## Zr2InB2 [Cmmm]
DFT-PBEsol results
remark: without LO-TO splitting
maximum zone-center phonon frequency (no LO-TO splitting): 933 cm^-1

## Ag2AlBS4 [I-4], +1.5% biaxial strain in the (001) plane
DFT-PBEsol results
remark: without LO-TO splitting
maximum zone-center phonon frequency (no LO-TO splitting): 611 cm^-1

## AsNO [Cc]
PET-MAD-S 1.6 (machine-learned potential) results
remark: without LO-TO splitting
maximum zone-center phonon frequency (no LO-TO splitting): 994 cm^-1

## InScLu2O [P4/mmm]
MACE-MPA-0 (machine-learned potential) results
remark: without LO-TO splitting
maximum zone-center phonon frequency (no LO-TO splitting): 301 cm^-1

## InHf2N [P63/mmc]
PET-MAD-S 1.6 (machine-learned potential) results
remark: without LO-TO splitting
maximum zone-center phonon frequency (no LO-TO splitting): 525 cm^-1

## hexagonal Gd2O3 [P-3m1], +2.25% shear strain between [1-100] and [0001]
DFT-r2SCAN results
remark: without LO-TO splitting
maximum zone-center phonon frequency (no LO-TO splitting): 479 cm^-1
experiment: unstrained Gd2O3 (Ia-3): highest zone-centre phonon = 569 cm⁻¹ (powder, Raman)

## In2ZnAl3 [P4/mmm]
DFT-PBEsol results
remark: without LO-TO splitting
maximum zone-center phonon frequency (no LO-TO splitting): 212 cm^-1

## Ga5N4As [Imm2]
PET-MAD-S 1.6 (machine-learned potential) results
remark: without LO-TO splitting
maximum zone-center phonon frequency (no LO-TO splitting): 652 cm^-1

## Mo2S2SeTe [Cm], +2% biaxial strain in the (100) plane
PET-OMAD-S+D3(BJ) (machine-learned potential) results
remark: without LO-TO splitting
maximum zone-center phonon frequency (no LO-TO splitting): 421 cm^-1

## PbK2GeBr6 [R3], external pressure of 6 GPa
PET-MAD-S 1.6 (machine-learned potential) results
remark: without LO-TO splitting
maximum zone-center phonon frequency (no LO-TO splitting): 207 cm^-1

## CdSrS2O8 [R-3], constrained to the SrMgS2O8 lattice
DFT-r2SCAN results
remark: without LO-TO splitting
maximum zone-center phonon frequency (no LO-TO splitting): 1189 cm^-1

## NaLiTeO4 [I-4], +2.4% uniaxial strain along [110], other dimensions held
B3LYP results
remark: without LO-TO splitting
maximum zone-center phonon frequency (no LO-TO splitting): 782 cm^-1

## Ag2Al [I4/mmm]
DFT-r2SCAN results
remark: doubtful; without LO-TO splitting
maximum zone-center phonon frequency (no LO-TO splitting): 217 cm^-1

## Pt3W2Nb [P4/mmm]
PET-OMat-S (machine-learned potential) results
remark: without LO-TO splitting
maximum zone-center phonon frequency (no LO-TO splitting): 212 cm^-1

## Cs2RbAsF6 [Fm-3m], +1.6% uniaxial strain along [110], other dimensions held
DFT-r2SCAN results
remark: without LO-TO splitting
maximum zone-center phonon frequency (no LO-TO splitting): 473 cm^-1

## InGa2P3 [I-4m2], -1.2% biaxial strain in the (001) plane
DFT-PBEsol results
remark: without LO-TO splitting
maximum zone-center phonon frequency (no LO-TO splitting): 364 cm^-1

## Hf2GaC [R-3m], +1.5% uniaxial strain along [11-20]
DFT-r2SCAN results
remark: without LO-TO splitting
maximum zone-center phonon frequency (no LO-TO splitting): 594 cm^-1

## TiHf3Se5Te3 [P3m1], external pressure of 4 GPa
r2SCAN+rVV10 results
remark: without LO-TO splitting
maximum zone-center phonon frequency (no LO-TO splitting): 297 cm^-1

## Sn2S3Se [P-3m1]
rVV10 results
remark: without LO-TO splitting
maximum zone-center phonon frequency (no LO-TO splitting): 297 cm^-1

## FePt2Ni [P4/mmm], -0.75% uniaxial strain along [001]
DFT-r2SCAN results
remark: without LO-TO splitting
maximum zone-center phonon frequency (no LO-TO splitting): 232 cm^-1

## CuIn [P63/mmc], external pressure of 5 GPa
PET-MAD-S 1.6 (machine-learned potential) results
remark: without LO-TO splitting
maximum zone-center phonon frequency (no LO-TO splitting): 264 cm^-1

## AuNb3 [Pm-3n], (110) plane strained biaxially by +0.5%
DFT-r2SCAN results
remark: without LO-TO splitting
maximum zone-center phonon frequency (no LO-TO splitting): 213 cm^-1

## BaAgSeF [P4/nmm], +3% uniaxial strain along [100]
DFT-r2SCAN results
remark: without LO-TO splitting
maximum zone-center phonon frequency (no LO-TO splitting): 262 cm^-1

## RhAgRb2H6 [P-3m1], (0001) plane strained biaxially by -1.5%
DFT-PBEsol results
remark: without LO-TO splitting
maximum zone-center phonon frequency (no LO-TO splitting): 1828 cm^-1

## AgSc2Mg [Fm-3m]
PET-OMat-S (machine-learned potential) results
remark: without LO-TO splitting
maximum zone-center phonon frequency (no LO-TO splitting): 256 cm^-1

## Sn3Ge2 [Imm2], external pressure of 0.5 GPa
PET-OMat-S (machine-learned potential) results
remark: without LO-TO splitting
maximum zone-center phonon frequency (no LO-TO splitting): 222 cm^-1

## RbNaZnO2 [C2/c]
DFT-PBEsol results
remark: without LO-TO splitting
maximum zone-center phonon frequency (no LO-TO splitting): 513 cm^-1

## Ag2ZnI4 [P-42m]
DFT-r2SCAN results
remark: without LO-TO splitting
maximum zone-center phonon frequency (no LO-TO splitting): 171 cm^-1

## GaIn3P3As [Cm], (001) plane strained biaxially by +2.4%
DFT-HSE06 results
remark: without LO-TO splitting
maximum zone-center phonon frequency (no LO-TO splitting): 335 cm^-1

## HgGeSb2 [R-3m], constrained to the InGeSb2 lattice
PET-OMat-S (machine-learned potential) results
remark: without LO-TO splitting
maximum zone-center phonon frequency (no LO-TO splitting): 124 cm^-1

## GaNaSTe [Cc]
DFT-PBEsol results
remark: without LO-TO splitting
maximum zone-center phonon frequency (no LO-TO splitting): 353 cm^-1

## stannite SnCdCu2S4, +2.4% strain applied along the [100] axis
DFT-r2SCAN results
remark: without LO-TO splitting
maximum zone-center phonon frequency (no LO-TO splitting): 343 cm^-1